{"compound": "Cu3PSe4", "space_group": "P-43m", "method": "PET-OMat-S (machine-learned potential)", "lowest optical phonon at the zone centre (negative if imaginary) [cm⁻¹]": 68.62, "mean lattice thermal conductivity at 300 K [W/(m K)]": 4.009, "mean lattice thermal conductivity at 300 K with a single isotope of each element [W/(m K)]": 4.049}
{"compound": "Sr2Mn2OTe2F2", "space_group": "I4/mmm, No. 139", "system": "cell parameters taken from Sr2Mn2OSe2F2", "method": "DFT (r2SCAN)", "largest spin moment on one atom [μB]": 4.044}
{"compound": "In4GaAs2Sb3", "space_group": "R3m, No. 160", "method": "DFT (PBEsol)", "energy of formation [eV/atom]": -0.1}
{"compound": "K2TiH5", "space_group": "P4/mmm", "method": "HISS", "net moment [μB/atom]": 0.0}
{"compound": "intermetallic EuAg5", "space_group": "F-43m, No. 216", "method": "PBEsol+U", "volume [Å³/atom]": 20, "experiment": "EuAg5 (P6/mmm): volume 21.17 Å³/atom (diffraction)"}
{"compound": "LaZrTaO6", "space_group": "P42nm", "method": "r²SCAN+rVV10", "hole mass (harmonic mean over directions) [m_e]": 4.348}
{"compound": "SrLaNS", "space_group": "R3m, No. 160", "method": "WC", "calculated band gap [eV]": 1.6}
{"compound": "orthorhombic chromium monoboride", "method": "PET-OMAD-S (machine-learned potential)", "remark": "without LO-TO splitting", "top optical phonon [cm-1]": 823}
{"compound": "intermetallic Nb2MoRu4Cu", "space_group": "P4/mmm, No. 123", "method": "DFT (PBEsol)", "density [g/cm³]": 10.77, "mean distance to the nearest neighbour [Å]": 2.655, "lattice constant a [Å]": 4.303, "lattice constant c [Å]": 6.241, "mean distance from the Cu site to its 14 nearest neighbours [Å]": 2.831}
{"compound": "bismuth orthoniobate", "space_group": "Cmc21, No. 36", "system": "+1% (001) biaxial strain", "method": "PBEsol0", "calculated band gap [eV]": 4.2, "experiment": "unstrained BiNbO4 (phase not stated): band gap 3.5 eV"}
{"compound": "Cs2Li4Br5Cl", "space_group": "I-42m, No. 121", "method": "CAM-B3LYP", "calculated band gap [eV]": 8.9}
{"compound": "Rb2CsNbSe4", "space_group": "I-42m", "method": "SevenNet-0 (machine-learned potential)", "remark": "doubtful: it relaxed to a cell whose proportions differ from the given one's by over 8%", "volume [Å³/atom]": 49}
{"compound": "TaRhCo4", "space_group": "F-43m", "method": "hybrid DFT (HSE06)", "calculated band gap [eV]": 0.0}
{"compound": "HfW2C3", "space_group": "P-3m1", "method": "HISS+SOC", "calculated band gap [eV]": 0.0}
{"compound": "Al6PAs3Sb2", "space_group": "P-4m2, No. 115", "method": "DFT (PBEsol)", "remark": "doubtful", "mean electronic relative permittivity": 10.31, "mean lattice thermal conductivity at 300 K [W/(m K)]": 27.68, "lattice thermal conductivity across the c axis at 300 K [W/(m K)]": 32.00, "lattice thermal conductivity along the c axis at 300 K [W/(m K)]": 19.04, "mean lattice thermal conductivity at 300 K with a single isotope of each element [W/(m K)]": 28.00, "long-wavelength refractive index (mean over directions)": 3.211}
{"compound": "Ga2Al3As5", "space_group": "C2", "method": "DFT (PBEsol)", "bulk modulus [GPa]": 71}
{"compound": "intermetallic CoGa2", "space_group": "P4/mmm, No. 123", "system": "+1% (110) biaxial strain", "method": "DFT (PBEsol)", "electron-phonon coupling constant λ": 0.348, "electrons' mean free path at 300 K [nm]": 11.26}
{"compound": "Al2B3N4As", "space_group": "Imm2, No. 44", "method": "PET-OMAD-S (machine-learned potential)", "lowest optical phonon at the zone centre (negative if imaginary) [cm⁻¹]": 161.8}
{"compound": "intermetallic Ca2IrPt3", "space_group": "R-3m, No. 166", "method": "HISS", "density of states within about 0.2 eV of the Fermi level [states/eV per atom]": 0.290}
{"compound": "indium gallium zinc oxide", "space_group": "R3m, No. 160", "system": "-1% (11-20) biaxial strain", "method": "DFT (PBEsol)", "energy relative to the unstrained cell [meV/atom]": 2.068, "mean in-plane stress, positive in tension [GPa]": -2.363}
{"compound": "BeAg2GeS4", "space_group": "I-4, No. 82", "system": "under +1.12% shear between [110] and [001]", "method": "r²SCAN0+SOC", "calculated smallest direct gap [eV]": 3.624}
{"compound": "barium magnesium zinc oxide Ba6MgZnO8", "space_group": "R32, No. 155", "method": "DFT (PBEsol)", "energy of formation [eV/atom]": -2.4}
{"compound": "molybdenum tungsten nitride MoW3N4", "space_group": "Amm2, No. 38", "method": "DFT (r2SCAN)", "volume [Å³/atom]": 10}
{"compound": "lanthanum gallium selenide LaGaSe2", "space_group": "Pmc21, No. 26", "method": "PET-OMat-S (machine-learned potential)", "energy of formation [eV/atom]": -1.4}
{"compound": "Pb2CdSnTe4", "space_group": "R3m", "method": "PET-OMat-S (machine-learned potential)", "volume [Å³/atom]": 33}
{"compound": "m-hafnium(IV) oxide", "system": "uniaxial strain ε = -2.4% along [100]", "method": "DFT (PBEsol)", "calculated smallest direct gap [eV]": 4.155, "experiment": "unstrained HfO2 (monoclinic, P21/c): smallest direct gap 5.61 eV (powder, 300 K, diffuse reflectance)"}
{"compound": "intermetallic HfTaPt4", "space_group": "Pmmm, No. 47", "method": "DFT (PBEsol)", "volume [Å³/atom]": 16}
{"compound": "CaFeOS", "space_group": "Cmc21, No. 36", "method": "PBEsol+DMFT", "largest lasting moment of a d shell in the paramagnet [μB]": 3.753, "largest instantaneous moment of a d shell [μB]": 3.789}
{"compound": "H2HgNCl", "space_group": "Pmma, No. 51", "system": "uniaxial [010] strain of +1%, laterally clamped", "method": "HSE06+D3", "calculated band gap [eV]": 3.9}
{"compound": "cesium thallium chloride Cs2TlCl3", "space_group": "Immm, No. 71", "system": "+0.75% (001) biaxial strain", "method": "hybrid DFT (HSE06)", "calculated band gap [eV]": 5.0}
{"compound": "ZnSe", "space_group": "P63/mmc", "method": "r²SCAN+D3(BJ)", "density of states within about 0.2 eV of the Fermi level [states/eV per atom]": 0.077}
{"compound": "intermetallic Ca2AgCd", "space_group": "Fm-3m, No. 225", "system": "cell parameters taken from Ca2AgIn", "method": "DFT (r2SCAN)", "mean distance to the nearest neighbour [Å]": 3.265, "mean distance from the Cd site to its 8 nearest neighbours [Å]": 3.265}